{"formula": "tetragonal ordered Hf0.25Zr0.75O2", "sg": "I-42m, tetragonal", "case": "F at the O position (next to 1 Hf and 1 Zr), 1/16 substitution", "xc": "SevenNet-0 (machine-learned potential)", "energy of substitution [eV]": 0.2}
{"formula": "diamond-cubic Ge", "sg": "Fd-3m", "expt.": "volume 22.64 Å³/atom (298 K, diffraction)", "xc": "DFT (PBEsol)", "atomic volume [Å3/atom]": 23}
{"formula": "B11 TiAg(100) surface", "case": "slab thickness = 4.3 Å", "xc": "r2SCAN meta-GGA", "remark": "doubtful: it includes the strain energy of another functional's geometry", "E_surf [J m-2]": 1.8}
{"formula": "trigonal SnPbGe2(11-20) surface", "sg": "P3m1, trigonal", "case": "slab thickness = 6.7 Å", "xc": "DFT (PBE)", "E_surf [J m-2]": 0.5}